| Crystal | Space group | Method | Remark | Result | experiment |
|---|---|---|---|---|---|
| triclinic niobium ruthenium sulfide NbRuS4 | P1, triclinic | r2SCAN+rVV10 | the magnetic order is undecided | largest atomic moment 0.23 μB; magnetisation 0.01 T; size of the spin polarisation at Fermi level 0.00 %; lead of parallel spins over the best other order -1 meV per magnetic atom | - |
| MgZnPt2S4 | P-4m2 | r2SCAN+rVV10 | - | calculated least direct gap 1.67 eV | - |
| tetragonal calcium zirconium arsenide CaZrAs | P4/nmm, tetragonal | DFT-r2SCAN | - | energy of formation -1.07 eV/atom | - |
| orthorhombic lithium metaborate | Pna2_1, orthorhombic | PBE0 | - | calculated least direct gap 11.18 eV; density 2.89 g/cm³; energy above competing phases -23 meV/atom | LiBO2 (P21/c): optical gap 7.56 eV (vacuum-UV transmission cutoff); LiBO2 (phase not stated): density 2.18 g/cm³ (298 K, monoclinic) |
| rhombohedral Nb4C3N | R-3m, rhombohedral | the RPA on the bulk modulus (on r2SCAN's orbitals) | - | bulk modulus by the RPA 313 GPa | - |
| monoclinic yttrium scandium hafnium selenide YScHfSe5 | C2/m, monoclinic | r2SCAN+rVV10 | - | energy of formation -1.87 eV/atom | - |
| AgNi2N4F5 | I4/mmm | r2SCAN+rVV10 | - | bulk modulus 26 GPa | - |
| monoclinic copper tungsten selenide Cu3WSe5 | C2, monoclinic | r2SCAN+rVV10 | - | volume 23.6 Å³/atom | - |
| orthorhombic aluminum hafnium oxide AlHf2O3 | Pmmn, orthorhombic | DFT-r2SCAN | - | net moment 0.00 μB/atom | - |
| Ag3RhHfO5 | P31m | DFT-r2SCAN | - | energy of formation -1.43 eV/atom | - |
| monoclinic titanium germanide TiGe3 | C2/c, monoclinic | DFT-r2SCAN | - | largest atomic moment 0.24 μB; magnetisation 0.00 T; size of the spin polarisation at Fermi level 0.00 %; lead of parallel spins over the best other order -5 meV per magnetic atom | - |
| Fe3Ni3Sb4 | P4/mmm | r2SCAN+rVV10 | - | energy of formation 0.13 eV/atom | - |